Computed values

DFT (r2SCAN) run on Li2HfTeO6 in R3 finished: volume = 10.6 Å³ per atom
DFT (r2SCAN) run on FeNb4Se8 in P63/mmc finished: volume = 20.9 Å³ per atom
DFT (r2SCAN) run on BaPtSn in Pnma finished: volume = 26.4 Å³ per atom
DFT (r2SCAN) run on OsPdSb6 in Pn-3 finished: volume = 25.8 Å³ per atom
hybrid DFT (HSE06) run on Ba2Sb2O5 in P21/m finished: volume = 21.2 Å³ per atom
DFT (r2SCAN) run on Ti2Ta3W in P-1 finished: volume = 17.3 Å³ per atom
DFT (PBEsol) run on Hf2Nb2C3 in R-3m finished: volume = 12.9 Å³ per atom
r²SCAN+U run on Lu16Cu15FeO48 in P1 finished: volume = 10.8 Å³ per atom
hybrid DFT (HSE06) run on cubic CaTiO3 in Pm-3m finished: volume = 11.3 Å³ per atom [observed: CaTiO3 (Pnma): volume 11.17 Å³/atom (diffraction)]
DFT (r2SCAN) run on NbWB in Cmcm finished: volume = 12.9 Å³ per atom
r²SCAN+rVV10 run on Hg3Cd8RuTe12 in P1 finished: volume = 33.9 Å³ per atom
DFT (r2SCAN) run on Dy3Au3Sb4 in I-43d finished: volume = 24.1 Å³ per atom
DFT (r2SCAN) run on BaTa6O16 in Cm finished: volume = 13.1 Å³ per atom
DFT (r2SCAN) run on perovskite cadmium hafnate finished: volume = 12.4 Å³ per atom
DFT (r2SCAN) run on ErNi4B in P6/mmm finished: volume = 11.9 Å³ per atom
r²SCAN+rVV10 run on AgMgGaTe3 in I-42d finished: volume = 31.2 Å³ per atom
r²SCAN+rVV10 run on lead hafnate in Amm2 finished: volume = 14.2 Å³ per atom [observed: PbHfO3 (Pbam): volume 14.12 Å³/atom (diffraction)]
DFT (LDA) run on TiS in P-6m2 finished: volume = 14.0 Å³ per atom [observed: TiS (R-3m): volume 14.86 Å³/atom (diffraction)]
HSEsol run on Sr2ZnP2 in Cmc21, no spin finished: volume = 24.6 Å³ per atom
DFT (r2SCAN) run on Sr23CuZr3NbO32 in Amm2, without spin polarization finished: volume = 17.3 Å³ per atom
DFT (PBEsol) run on VAgAl in P4/nmm finished: volume = 14.9 Å³ per atom
DFT (r2SCAN) run on CoIr3 in P4/mmm finished: volume = 13.4 Å³ per atom
DFT (r2SCAN) run on Ga3SiCN3 in Pmn21 finished: volume = 11.1 Å³ per atom
DFT (r2SCAN) run on Na4AlZrSi2O8(PO4) in Cc finished: volume = 12.1 Å³ per atom